Computed values

Compound  Symmetry  Method  Remark  Result  measured
BaNi2HfO6  C2/m  r2SCAN+U  -  largest site-resolved magnetic moment 1.68 μB; volume magnetization μ_0M 0.00 T; energetic preference for ferromagnetism over the lowest-lying alternative ordering -51 meV per magnetic atom  -
manganese telluride  No. 129  r2SCAN+rVV10  -  largest site-resolved magnetic moment 4.19 μB; volume magnetization μ_0M 0.00 T; energetic preference for ferromagnetism over the lowest-lying alternative ordering -340 meV per magnetic atom  MnTe (hexagonal NiAs type, P63/mmc): ordered moment = 4.8 μB (for Mn, neutron diffraction)
CuZrO3  P21  r2SCAN  -  largest site-resolved magnetic moment 0.64 μB; energetic preference for ferromagnetism over the lowest-lying alternative ordering -36 meV per magnetic atom  -
Co2Zr2TaN5  No. 164  r2SCAN  -  largest site-resolved magnetic moment 1.87 μB; volume magnetization μ_0M 0.00 T; energetic preference for ferromagnetism over the lowest-lying alternative ordering -49 meV per magnetic atom  -
In3O5  No. 1  r2SCAN  -  largest site-resolved magnetic moment 0.59 μB; volume magnetization μ_0M 0.00 T; energetic preference for ferromagnetism over the lowest-lying alternative ordering -29 meV per magnetic atom  -
Yb2CuGe4O12  P-1  r2SCAN+U  the magnetic order is undecided  largest site-resolved magnetic moment 0.95 μB; volume magnetization μ_0M 0.14 T; energetic preference for ferromagnetism over the lowest-lying alternative ordering -5 meV per magnetic atom  -
CuCo2Se3  P2/m  r2SCAN+rVV10  -  largest site-resolved magnetic moment 2.06 μB; volume magnetization μ_0M 0.00 T; abs((N_↑ − N_↓)/(N_↑ + N_↓)) at E_F 0.00 %; energetic preference for ferromagnetism over the lowest-lying alternative ordering -40 meV per magnetic atom  -
Cu2SiSeO6  No. 71  r2SCAN+rVV10  -  largest site-resolved magnetic moment 0.27 μB; volume magnetization μ_0M 0.00 T; abs((N_↑ − N_↓)/(N_↑ + N_↓)) at E_F 0.00 %; energetic preference for ferromagnetism over the lowest-lying alternative ordering -13 meV per magnetic atom  -
SrFe2O3(OH)2·9H2O  No. 2  r2SCAN+rVV10  -  largest site-resolved magnetic moment 3.52 μB; volume magnetization μ_0M 0.00 T; energetic preference for ferromagnetism over the lowest-lying alternative ordering -336 meV per magnetic atom  -
TiCu3P2  No. 164  r2SCAN+rVV10  the magnetic order is undecided  largest site-resolved magnetic moment 0.60 μB; volume magnetization μ_0M 0.00 T; abs((N_↑ − N_↓)/(N_↑ + N_↓)) at E_F 0.00 %; energetic preference for ferromagnetism over the lowest-lying alternative ordering -4 meV per magnetic atom  -
MgV2Se4  P2/c  r2SCAN+rVV10  -  largest site-resolved magnetic moment 1.89 μB; volume magnetization μ_0M 0.32 T; energetic preference for ferromagnetism over the lowest-lying alternative ordering 6 meV per magnetic atom  -
Mn3RuC  P-4m2  r2SCAN  -  largest site-resolved magnetic moment 2.80 μB; volume magnetization μ_0M 0.00 T; abs((N_↑ − N_↓)/(N_↑ + N_↓)) at E_F 0.00 %; energetic preference for ferromagnetism over the lowest-lying alternative ordering -191.4 meV per magnetic atom  -
TaCoSi2  No. 62  r2SCAN  the magnetic order is undecided  largest site-resolved magnetic moment 0.48 μB; volume magnetization μ_0M 0.08 T; abs((N_↑ − N_↓)/(N_↑ + N_↓)) at E_F 18 %; energetic preference for ferromagnetism over the lowest-lying alternative ordering 1 meV per magnetic atom  -
Sn2IrO6  No. 31  r2SCAN+rVV10  the magnetic order is undecided  largest site-resolved magnetic moment 0.26 μB; volume magnetization μ_0M 0.02 T; abs((N_↑ − N_↓)/(N_↑ + N_↓)) at E_F 0.00 %; energetic preference for ferromagnetism over the lowest-lying alternative ordering -1 meV per magnetic atom  -
MnAu5  No. 164  r2SCAN  -  largest site-resolved magnetic moment 4.05 μB; volume magnetization μ_0M 0.00 T; abs((N_↑ − N_↓)/(N_↑ + N_↓)) at E_F 0.00 %; energetic preference for ferromagnetism over the lowest-lying alternative ordering -25 meV per magnetic atom  -
MnFeHfN3  No. 36  r2SCAN  -  largest site-resolved magnetic moment 3.53 μB; volume magnetization μ_0M 0.00 T; energetic preference for ferromagnetism over the lowest-lying alternative ordering -526 meV per magnetic atom  -
molybdenum monoxide  No. 12  r2SCAN  -  largest site-resolved magnetic moment 0.28 μB; volume magnetization μ_0M 0.00 T; energetic preference for ferromagnetism over the lowest-lying alternative ordering -11 meV per magnetic atom  -
TiV8  I4/mmm  r2SCAN  -  largest site-resolved magnetic moment 1.70 μB; volume magnetization μ_0M 0.00 T; abs((N_↑ − N_↓)/(N_↑ + N_↓)) at E_F 0.00 %; energetic preference for ferromagnetism over the lowest-lying alternative ordering -56 meV per magnetic atom  -
CaMnTiN3  No. 8  r2SCAN  the magnetic order is undecided  largest site-resolved magnetic moment 2.82 μB; volume magnetization μ_0M 0.00 T; abs((N_↑ − N_↓)/(N_↑ + N_↓)) at E_F 0.00 %  -
MgNpRuO6  No. 2  r2SCAN  -  largest site-resolved magnetic moment 1.03 μB; volume magnetization μ_0M 0.00 T  -
Cu5FeGa4Rh2O13  P-6m2  r2SCAN+U  the magnetic order is undecided  largest site-resolved magnetic moment 3.54 μB; volume magnetization μ_0M 0.00 T  -
Mg2Cr2S5  P-6m2  r2SCAN+rVV10  -  largest site-resolved magnetic moment 2.79 μB; volume magnetization μ_0M 0.00 T; energetic preference for ferromagnetism over the lowest-lying alternative ordering -1 meV per magnetic atom  -
FeAuSi2  No. 123  r2SCAN  -  largest site-resolved magnetic moment 0.57 μB; volume magnetization μ_0M 0.02 T; abs((N_↑ − N_↓)/(N_↑ + N_↓)) at E_F 24 %; energetic preference for ferromagnetism over the lowest-lying alternative ordering -6 meV per magnetic atom  -
K7BaFe8Se8S8  P-4m2  r2SCAN+rVV10  -  largest site-resolved magnetic moment 3.38 μB; volume magnetization μ_0M 0.00 T; abs((N_↑ − N_↓)/(N_↑ + N_↓)) at E_F 0.00 %; energetic preference for ferromagnetism over the lowest-lying alternative ordering -378 meV per magnetic atom  -